Calculated properties

Fe21Pb2Ge6 [Fm-3m] | DFT-PBE | volume per atom: 14 Å³/atom
trigonal GeSi<sub>5</sub>C<sub>6</sub> [P3m1, trigonal] | DFT-PBEsol | E<sub>form</sub>: -0.2 eV atom⁻¹
tetragonal MnMgO<sub>2</sub> [P4/mmm, tetragonal] | DFT (LDA) (remark: not the ground state; doubtful: it includes the strain energy of another functional's geometry) | E<sub>form</sub>: -2.0 eV atom⁻¹
trigonal LuScO<sub>3</sub> [P3m1, trigonal] | DFT-PBE | min. optical phonon freq. at Γ (imag. as negative): 141.5 cm⁻¹ | average ε<sub>∞</sub>: 4.697
cubic AlAuHf [F-43m, cubic] | PET-OMat-S (machine-learned potential) | shear modulus (VRH average): 49.49 GPa | Hill-averaged Young's modulus: 131.6 GPa | elastic constant C<sub>11</sub>: 183.0 GPa | elastic constant C<sub>12</sub>: 100.8 GPa | elastic constant C<sub>44</sub>: 56.01 GPa | Poisson's ratio ν<sub>H</sub> in the Hill approximation: 0.329
hexagonal ZrSiC<sub>2</sub> [P6<sub>3</sub>mc, hexagonal] | optB88-vdW | calculated minimum direct band gap: 0.925 eV
O3-RhNaO<sub>2</sub>, biaxially strained by +1.5% in the (0001) plane | DFT-PBEsol (remark: without LO-TO splitting) | highest optical phonon frequency at Γ: 501 cm⁻¹
rhombohedral ZnMgO<sub>2</sub> [R-3m, rhombohedral] | DFT-PBEsol | volume per atom: 10 Å³/atom
rhombohedral Y<sub>2</sub>TeO<sub>6</sub> [R-3, rhombohedral] | DFT-PBEsol | effective mass of electrons: 0.68 m0
cubic Tl<sub>2</sub>SeBr<sub>6</sub> [Fm-3m, cubic], constrained to the K<sub>2</sub>SeBr<sub>6</sub> lattice | DFT-PBEsol | calculated minimum direct band gap: 1.917 eV
In2GaAlSbAs3 [Pmm2] | PET-OMAD-S (machine-learned potential) | volume per atom: 27 Å³/atom
rhombohedral Ti<sub>4</sub>C<sub>3</sub>N [R-3m, rhombohedral], biaxially strained by -0.75% in the (0001) plane | DFT-PBE | D(E) averaged from about 0.2 eV below to about 0.2 eV above E<sub>F</sub>: 0.213 states/eV per atom | elastic strain energy: 2.210 meV atom⁻¹ | average in-plane stress (tensile positive): -4.484 GPa
trigonal Hg<sub>2</sub>STe [P3m1, trigonal], biaxially strained by +1% in the (0001) plane | WC | volume per atom: 30 Å³/atom
monoclinic WCa<sub>2</sub>N<sub>2</sub> [C2/m, monoclinic] | DFT-PBE | shortest bond length from Ca to its first coordination sphere: 2.383 Å | d<sub>max</sub> from Ca to its first coordination shell: 2.682 Å
rhombohedral Cu<sub>4</sub>ZrLu<sub>2</sub>Ca [R-3m, rhombohedral], -0.75% uniaxial deformation along [0001] | DFT-PBEsol | D(E) averaged from about 0.2 eV below to about 0.2 eV above E<sub>F</sub>: 0.770 states/eV per atom
orthorhombic Ni<sub>5</sub>Zr<sub>3</sub>Si<sub>8</sub> [Pmm2, orthorhombic], at 2 gigapascals | vdW-DF | calculated bandgap energy: 0.0 eV
orthorhombic Ni<sub>2</sub>CoSi<sub>6</sub> [Immm, orthorhombic], biaxially strained by -1% in the (001) plane | DFT-r2SCAN | calculated bandgap energy: 0.0 eV
Ge2SSe [Pmn21], -0.5% uniaxial strain along [100] | HSE06@PBE | calculated bandgap energy: 1.3 eV [measured: unstrained Ge2SSe (alloy, Pnma): band gap = 1.28 eV (optical absorption)]
trigonal AlGaInSb<sub>3</sub> [P3m1, trigonal] | DFT-HSE06 | calculated minimum direct band gap: 0.162 eV
orthorhombic InAs [Pmmn, orthorhombic], constrained to the InSb lattice | DFT-PBE | D(E) averaged from about 0.4 eV below to about 0.4 eV above E<sub>F</sub>: 0.508 states/eV per atom
trigonal Zn<sub>5</sub>CoO<sub>6</sub> [P3m1, trigonal] | SevenNet-l3i5 (machine-learned potential) | shear modulus (VRH average): 35.96 GPa | Hill-averaged Young's modulus: 98.71 GPa | elastic constant C<sub>11</sub>: 179.2 GPa | elastic constant C<sub>12</sub>: 108.9 GPa | elastic constant C<sub>13</sub>: 98.51 GPa | elastic constant C<sub>33</sub>: 190.8 GPa
CsCl-type CsH [Pm-3m, cubic], under +2.25% shear between [110] and [001] | DFT (LDA) (remark: doubtful: the result may have an error that comes from the set-up or the analysis) | effective mass of electrons: 0.34 m0
orthorhombic InBAl<sub>2</sub>Sb<sub>4</sub> [Pmm2, orthorhombic] | DFT-PBEsol | calculated bandgap energy: 0.0 eV
tetragonal TaAlSr<sub>2</sub>O<sub>6</sub> [P4/mmm, tetragonal], +1.5% (110) biaxial strain, out-of-plane dimension fixed | DFT-r2SCAN | mean nearest-neighbour distance: 2.107 Å | shortest bond length from Ta to its first coordination sphere: 1.978 Å | d<sub>max</sub> from Ta to its first coordination shell: 1.981 Å